Compound & Space group & System & Theory & Remark & Calculated energy band gap [eV] & observed \\
\hline
ordered Hf0.5Zr0.5Se2 & I-4m2 & - & rSCAN & - & 0.29 & - \\
TaYCl8 & P2 & - & HSE03 & - & 2.85 & - \\
Nb2TaCN2 & C2/m & at 12 GPa & DFT-PBE & - & 0.00 & - \\
IrMoTi2Si4 & Pm & - & DFT-PBE & - & 0.00 & - \\
SrMnO3 (strontium manganite) & P6_3/mmc & - & DFT-PBE & - & 0.22 & SrMnO3 (4H hexagonal perovskite, P63/mmc): band gap 2.5 eV (film, UV-Vis transmission) \\
ordered Sc0.5In0.5N & P3m1 & - & GW (G₀W₀@PBE) & - & 2.16 & - \\
InSbSTe2 & - & 2D sheet & HSEsol & - & 0.59 & - \\
Ag5InSn2 & Pmm2 & +2.4% biaxial strain in the (010) plane & DFT-PBE & - & 0.00 & - \\
MgSiN2 & P3m1 & - & vdW-DF-C09 & - & 1.40 & MgSiN2 (Pna21): band gap 5.6 eV (X-ray emission and absorption) \\
Na3SI & Pm-3m & - & HSE06@PBE & - & 3.42 & - \\
TaLuCa2O6 & P4/mmm & - & r2SCAN+D3(BJ) & - & 0.93 & - \\
KYBiTaO6 & P4mm & - & AM05 & - & 1.73 & - \\
W3TaSi3Ge & Pmm2 & - & DFT-r2SCAN & - & 0.00 & - \\
beta-germanium nitride & - & +1% uniaxial strain along [1-100] & DFT-PBEsol & - & 2.07 & - \\
PbHg2ZnTe4 & P1 & - & PBE+D3(BJ) & - & 0.58 & - \\
MnNaH3 & Pm-3m & +1.5% biaxial strain in the (111) plane, other dimensions held & DFT-HSE06 & not the ground state & 2.61 & - \\
CuSbF2Cl2 & Pmn2_1 & - & PBEsol0 & - & 2.92 & - \\
NbTaLa2O8 & C2 & -2.25% biaxial strain in the (100) plane, other dimensions held & DFT-PBEsol & - & 3.75 & - \\
SnHf3O8 & Pmm2 & - & HSE06@PBE & - & 4.22 & - \\
TaPb2LaO6 & C2/m & - & DFT-PBE & - & 1.95 & - \\
geikielite (MgTiO3) & R-3 & -3% uniaxial strain along [11-20], other dimensions held & DFT-PBE & - & 3.58 & unstrained MgTiO3 (geikielite, R-3): band gap 3.7 eV \\
MgI2O6 & P3 & +1.6% biaxial strain in the (0001) plane, other dimensions held & PBE+D3(BJ) & - & 3.37 & - \\
SnMoS3Se & Pm & - & r2SCAN+rVV10 & - & 0.00 & - \\
SnSe (tin selenide) & - & 2D sheet, on the lattice of GeSe & GLLB-SC & - & 1.65 & - \\
NiPt2Co6Fe5 & P4mm & - & DFT-PBE & - & 0.00 & - \\
InF3 & Pm-3m & -3% biaxial strain in the (110) plane & HSE06@PBE & - & 5.96 & unstrained InF3 (R-3c): band gap 8.2 eV \\
InCoO3 & R32 & at 4 GPa & DFT-r2SCAN & - & 1.49 & - \\
Se & P3121 & +2% biaxial strain in the (0001) plane, other dimensions held & DFT-HSE06 & - & 1.23 & unstrained Se (P3121): band gap 1.85 eV \\
SnC (tin carbide) & P3m1 & - & HSE06@PBE & - & 1.39 & - \\
HfSiC2 & P3m1 & -1.5% biaxial strain in the (0001) plane & HSE06@PBE & - & 1.47 & - \\
ZnSnO3 (zinc metastannate) & P2/c & -3% biaxial strain in the (001) plane, other dimensions held & HSEsol & - & 0.89 & unstrained ZnSnO3 (R-3): band gap 3.7 eV (powder, optical absorption) \\
Cd4SeTe3 & P3m1 & - & HSE06@PBE & - & 1.02 & - \\